Q: What does PET-OMat-S (machine-learned potential) give for TiNbRu4Al2 [R-3m]?
A: The shear modulus (Hill average) is 96.78 GPa, the Young's modulus (Hill average) is 252.2 GPa, the elastic constant C11 is 341.8 GPa, the elastic constant C12 is 148.4 GPa, the elastic constant C13 is 148.9 GPa and the elastic constant C33 is 342.4 GPa.

Task: estimate the HSE06@PBE result for Mg4Ge2SnSiN8 [P1].
Answer: calculated band gap 3.68 eV

Q: What does LDA give for a (100) thin film of TiIrO4 (about 10 Å thick ({110} on the underlying tetragonal axes))?
A: The lattice constant a is 3.037 Å, the lattice constant b is 6.383 Å, the mean distance to the nearest neighbour is 1.905 Å and the height between the outermost atoms is 8.706 Å.

Task: estimate the PBEsol result for the (11-20) surface of VWCN [R3m] (6.0 Å film).
Answer: mean distance to the nearest neighbour 1.941 Å, distance between the film's outermost nuclei 4.625 Å and shortest distance between two atoms 1.889 Å

Task: estimate the r²SCAN result for Bi2Sb2S3TeSe2 [Cm] (remark: doubtful: it includes the strain energy of another functional's geometry).
Answer: energy of mixing from Bi2Sb2S3Te3 and Bi2Sb2S3Se3 in the Cm structure 6.214 meV/atom

Task: estimate the PBEsol result for a Co_Li center in LiGeTaO5 [C2/c] (1 in 4) (remark: doubtful).
Answer: calculated widest gap near the Fermi level 1.638 eV

Q: What does PBEsol give for the (001) face of argutite (germania) (8.7 Å film)?
A: The ionization energy is 7.07 eV.

Q: What does PBE+D4 give for SrZnAlSi2 [P3m1]?
A: The density of states within about 0.2 eV of the Fermi level is 0.357 states/eV per atom.

Q: What does PBE0@PBE give for the (110) face of zinc-blende cadmium selenide (17.2 Å film)?
A: The electron affinity is 4.10 eV.
In the lab, CdSe (P63mc) shows an electron affinity of 4.95 eV (approximate value).

Q: What does r²SCAN+rVV10 give for a neutral Pt vacancy in PtAs2 [P-3m1] (27-atom cell, As-rich) (remark: doubtful: it includes the strain energy of another functional's geometry)?
A: The formation energy is 0.84 eV.

Task: estimate the PBE0@PBE result for AlN (aluminum nitride).
Answer: calculated band gap 6.18 eV
Measurements on it find a band gap of 6.2 eV (wurtzite, 300 K, direct).

Q: What does PBE give for the (11-20) face of Al5P3As2 [R3m] (7.9 Å film)?
A: The surface energy is 0.79 J/m².

Q: What does MACE-MPA-0 (machine-learned potential) give for a Sc_Nb center in NbZrO4 [P-4m2] (under -2.4% of biaxial strain in the (001) plane, 1 in 4)?
A: The substitution energy is -4.80 eV.

Task: estimate the PBE0@PBE result for wurtzite beryllia [P63mc].
Answer: calculated band gap 10.21 eV
When BeO (P63mc) is measured, the band gap is 10.6 eV.

Q: What does WC give for a (001) film of HfPdSi (about 11 Å thick, with Pb for the outermost Si)?
A: The density of states within about 0.2 eV of the Fermi level is 0.536 states/eV per atom.

Task: estimate the PBE result for a neutral V_Sc center (site 1 of 2) in Sc4InGaN6 [C2/m] (24-atom cell) (remark: doubtful).
Answer: net spin moment of the cell 0.053 μB and largest spin moment on one atom 0.029 μB

Task: estimate the rev-vdW-DF2 result for a sheet of GeSb2Te4 [R3m] (1 layer) (remark: doubtful).
Answer: ionization energy 5.30 eV

Q: What does PBEsol give for a neutral V_Co center in O3-sodium cobalt oxide (28-atom cell)?
A: The net spin moment of the cell is 2.998 μB and the largest spin moment on one atom is 0.356 μB.

Task: estimate the HSE03 result for the (11-20) face of In2NP [P3m1] (9.7 Å film).
Answer: electron affinity 4.71 eV

Q: What does r²SCAN+rVV10 give for Br substituting for Se in MoSeTe [P-6m2] (1 in 8) (remark: doubtful: it includes the strain energy of another functional's geometry)?
A: The substitution energy is 0.93 eV.

Q: What does revPBE give for the (101) face of LaCo2Ge2 [I4/mmm] (11.4 Å film)?
A: The work function is 4.14 eV.

Task: estimate the PW91 result for the (110) surface of beta-HgS [F-43m] (10.4 Å film).
Answer: calculated smallest direct gap 0.496 eV
In the lab, HgS (F-43m) shows an optical gap of 0.54 eV (film, absorption edge from transmission and reflection).

Task: estimate the PBE result for the (10-10) face of 2H-gallium antimonide (15.2 Å film).
Answer: ionization energy 4.47 eV
In experiments on GaSb (F-43m), the ionisation energy is 4.91 eV.

Task: estimate the WC result for a 2D sheet of Si3H (with F for the outermost H).
Answer: calculated smallest direct gap 1.276 eV

Task: estimate the HSE06 result for BP (boron phosphide) [P63/mmc].
Answer: calculated band gap 0.44 eV
In the lab, BP (F-43m) shows a band gap of 2.0 eV (298 K).

Q: What does PBEsol give for RuCoIrNiSi8 [Pmm2]?
A: The calculated band gap is 0.00 eV.

Q: What does PBEsol give for the (11-20) face of LiAlS2 (lithium aluminum disulfide) [P3m1] (11.3 Å film)?
A: The electron affinity is 3.70 eV.

Q: What does PBEsol give for Sb substituting for Ge in GeSi7 [R3] (1 in 4)?
A: The substitution energy is 0.54 eV.

Task: estimate the PBEsol result for YSc2N3 [I4/mmm] (remark: doubtful).
Answer: shear modulus (Hill average) 144.2 GPa, Young's modulus (Hill average) 345.6 GPa, elastic constant C11 383.6 GPa, elastic constant C12 92.36 GPa, elastic constant C13 94.63 GPa and elastic constant C33 388.2 GPa

Task: estimate the PBE result for the (11-20) face of RhGe (rhodium germanide) [P63mc] (3.7 Å film).
Answer: mean distance to the nearest neighbour 2.461 Å, distance between the film's outermost nuclei 1.401 Å and shortest distance between two atoms 2.461 Å

Q: What does r²SCAN give for the (110) surface of chalcopyrite CdGeP2 [I-42d] (6.1 Å film)?
A: The mean distance to the nearest neighbour is 2.340 Å, the distance between the film's outermost nuclei is 4.867 Å and the shortest distance between two atoms is 2.204 Å.

Q: What does PW91 give for W substituting for Mo (next to 5 Ge and 4 Si) in MoGeSi [Pmn21] (25% W)?
A: The density of states within about 0.4 eV of the Fermi level is 0.121 states/eV per atom.